First-principles data

Calculations on Y2Mg (#155) with RPBE yield a computed energy gap of 0.00 eV. Calculations on NbTiGe4(010) (#38) (3.7 Å film) with PBE yield a computed energy gap of 0.00 eV. Calculations on AlGaO3(0001) (#148) (13.4 Å film) with HSE06@PBE yield a computed energy gap of 5.27 eV. As measured, AlGaO3 (alloy, R-3c) has a band gap of 6.45 eV (film, XPS energy-loss onset). Calculations on Bi2Te3 (R-3m) with HSE06+D3(BJ) yield a computed energy gap of 0.55 eV. In experiments on it, the band gap is 0.15 eV (300 K). With PBE+D3, we obtain for AlInCdO4 (#160) a computed energy gap of 0.89 eV. With r2SCAN, we obtain for AgLuSe2(001) (#19) (6.7 Å film) a computed energy gap of 2.71 eV. With LDA, we obtain for an ultrathin sheet of 2H-tungsten disulfide (#194) (1 layer) a computed energy gap of 1.87 eV. When WS2 (single layer 1H, P63/mmc) is measured, the band gap is 2.4 eV (monolayer, film). With HSE06@PBE, we obtain for ordered Hf0.5Zr0.5O2(010) (#11) (3.6 Å film) a computed energy gap of 5.58 eV. Calculations on cuprite cuprous oxide(111) (9.8 Å film) with PBE yield a computed energy gap of 0.53 eV. Experiment gives bulk Cu2O (cuprite, Pn-3m) a band gap of 2.0 eV. Calculations on the (11-20) surface of In2AsSb (P3m1) (4.4 Å film) with HSE06 yield a computed energy gap of 2.19 eV. When InAs0.50Sb0.50 (alloy, zinc blende, F-43m) is measured, the band gap is 0.11 eV (film, 5 K, magneto-infrared transmission). With r2SCAN, we obtain for ordered Sc0.5Al0.5N(10-10) (#166) (5.3 Å film) a computed energy gap of 0.98 eV. With HSE03, we obtain for vanadium diselenide (#164) (remark: not the ground state) a computed energy gap of 0.00 eV. Calculations on a film, in (001) orientation, of Al4Cu (about 12 Å thick ({311} on the underlying cubic axes)) with PBEsol yield a computed energy gap of 0.00 eV. Calculations on tausonite (strontium titanate) with HSE06 yield a computed energy gap of 3.20 eV. In experiments on SrTiO3 (Pm-3m), the band gap is 3.2 eV (cubic perovskite). With HSEsol, we obtain for an ultrathin sheet of ordered Sb2S0.5SeTe1.5 (#8) (1 layer) a computed energy gap of 1.06 eV. Calculations on BiAgCs2I4Br2 (#139) with HSE06@PBE yield a computed energy gap of 1.47 eV. Calculations on ordered Mg0.5Cd0.5SiAs2 (#82) with HSE06@PBE yield a computed energy gap of 1.85 eV. Calculations on Al2PSb (P3m1) with PBEsol yield a computed energy gap of 0.23 eV. Calculations on an ultrathin sheet of ZrHfO3Te (#25) (1 layer) with PBE+D3(BJ) yield a computed energy gap of 1.03 eV. Calculations on ordered Hf0.5Ti0.5CoSb(11-20) (#160) (8.4 Å film) with PBEsol yield a computed energy gap of 0.17 eV. With PBE+D3(BJ), we obtain for an ultrathin sheet of BiSb3Se2Te4 (#8) (2 layers) a computed energy gap of 0.42 eV. Calculations on an ultrathin sheet of WSSe (#156) (3 layers) with HSE06@PBE yield a computed energy gap of 0.86 eV. Experimentally, WSSe (P3m1) has an optical gap of 1.89 eV (film, 1 layer, 4 K, reflectance contrast and photoluminescence). With HSE06, we obtain for alpha-quartz SiO2 (P3221) a computed energy gap of 7.67 eV. As measured, it has a band gap of 9.0 eV (quartz, approximate). Calculations on VTl2CS(11-20) (#187) (3.4 Å film) with LDA yield a computed energy gap of 0.18 eV. With PBE, we obtain for ordered ZnSe0.5S0.5(11-20) (#156) (5.8 Å film) a computed energy gap of 2.94 eV. With LDA, we obtain for a sheet of BiSbTe3 (R3m) (1 layer) a computed energy gap of 0.78 eV. With HSEsol, we obtain for ordered AlP0.6As0.4 (#160) a computed energy gap of 1.87 eV. Calculations on a (010) film of Ti2GaSi (about 10 Å thick (on the ordered crystal's own axes)) with PBE yield a computed energy gap of 0.00 eV. Calculations on silicon ditelluride(110) (#122) (15.5 Å film) with PBEsol yield a computed energy gap of 0.92 eV. With r2SCAN, we obtain for Nb6B3C (#38) a computed energy gap of 0.00 eV. With HSE06, we obtain for a sheet of In4TeS3 a computed energy gap of 2.08 eV. With HSE03, we obtain for titanium orthosilicate(100) (#65) (15.6 Å film) a computed energy gap of 2.20 eV.